Calculated properties

Within PBEsol+U, ScCu₂GaO₄ (space group C2/m, monoclinic) (on the lattice of ScCu2InO4) is found to have a calculated band gap of 1.2 eV.

Measurements on LiFePO4 (olivine, Pnma) find an ordered moment of 3.8 μB (for Fe, neutron diffraction). LiFePO₄ (space group Fdd2, orthorhombic) (spins ferromagnetic) was studied in LAK, where its largest atomic spin magnetic moment equals 3.676 μB.

In the lab, SiO2 (P3121) shows a volume of 12.58 Å³/atom (diffraction). SiO2 (space group I41/amd) was studied in PBEsol+D3, where its average volume per atom equals 9 Å3/atom.

An ultrathin sheet of HfSSe was studied in HSE06 hybrid DFT, where its calculated band gap equals 1.4 eV.

Co3Ni2Ru (space group P-3m1) was studied in rev-vdW-DF2, where its average volume per atom equals 11 Å3/atom.

ZrSi₃C₂Ge₂ (space group R3m, rhombohedral) (at 10 GPa) was studied in DFT (PBEsol) (remark: doubtful), where its density of states within about 0.2 eV of the Fermi energy equals 0.353 states/eV per atom.

Pb₂SbNbO₆ (space group P4/mmm, tetragonal) was studied in revTPSS, where its density of states within about 0.2 eV of the Fermi energy equals 0.212 states/eV per atom.

Cu₂GaAlO₄ (space group P3̄m1, trigonal) (+3% biaxial strain in the (0001) plane) was studied in DFT (PBE), where its ΔE vs. the undeformed cell equals 16.47 meV/atom and its mean biaxial stress (tension positive) equals 7.688 GPa.

Within DFT (PBEsol), Sn2PbSeTe2 (space group P3m1) is found to have a lowest zone-centre optic mode frequency (negative when imaginary) of 34.30 cm-1.

Within PET-MAD-S 1.6 (machine-learned potential), KAlF₄ (space group I4̄m2, tetragonal) (remark: without LO-TO splitting) is found to have a maximum zone-center phonon frequency (no LO-TO splitting) of 787 cm-1.

In experiments on unstrained SnS (orthorhombic, Pnma), the smallest direct gap is 1.3 eV (bulk). SnS (space group Pnma) (-1.6% biaxial strain in the (010) plane) was studied in GW (G0W0@PBE), where its calculated minimum direct band gap equals 0.903 eV.

ordered Si₀.₅Ge₀.₁₂₅Sn₀.₃₇₅ (space group Cm, monoclinic) was studied in MACE-MPA-0 (machine-learned potential), where its heat of formation equals 0.1 eV/atom.